Calculated properties

SrTiF5 in C2/c, at 1.5 GPa | r²SCAN | volume per atom: 16.2 A^3/atom
HgZn5S4Se2 in P3m1 | Stillinger-Weber (force field) | volume per atom: 21.7 A^3/atom
Zr2SnPtS8 in P3m1 | rVV10 | volume per atom: 22.2 A^3/atom
rhombohedral Bi2Te3 in R-3m | vdW-DF-C09 | volume per atom: 34.5 A^3/atom; vs experimental value: volume = 33.95 Å³/atom (diffraction)
Si3GeSn2 in P3m1 | LDA | volume per atom: 24.1 A^3/atom
CdAlBiSe in R3m | r²SCAN | volume per atom: 30.4 A^3/atom
Lu2In2Se5S in Cm | PET-OMAD-S+D3(BJ) (machine-learned potential) | volume per atom: 25.3 A^3/atom
BaIn2Ga2 in I4/mmm, at p = 6 GPa | PET-OMat-S (machine-learned potential) | volume per atom: 24.0 A^3/atom
KTlPb2Cl6 in R3, (10-10) biaxial strain, ε = +1% | LDA | volume per atom: 30.1 A^3/atom
Pd3O4 in Cmmm | r²SCAN | volume per atom: 12.4 A^3/atom
Mg2Pb4Se5Te in P3m1 | r²SCAN | volume per atom: 35.1 A^3/atom
Cd2SnO4 in Pbam, (100) biaxial strain, ε = +1.2% | r2SCAN+SOC | volume per atom: 12.9 A^3/atom; vs experimental value: unstrained Cd2SnO4 (Pbam): volume = 12.51 Å³/atom (diffraction)
Sr2SbBr in I4_1/amd | optB88-vdW | volume per atom: 36.6 A^3/atom
MgTa2Zr in P4mm | GGA-PBEsol | volume per atom: 19.4 A^3/atom
SnCSi in Imm2, (001) biaxial strain, ε = -1.2% | r²SCAN | volume per atom: 16.9 A^3/atom
skippenite (Bi2Se2Te), at p = 6 GPa | rev-vdW-DF2 | volume per atom: 27.5 A^3/atom; vs experimental value: Bi2Se2Te (R-3m) at ambient pressure: volume = 29.43 Å³/atom (diffraction)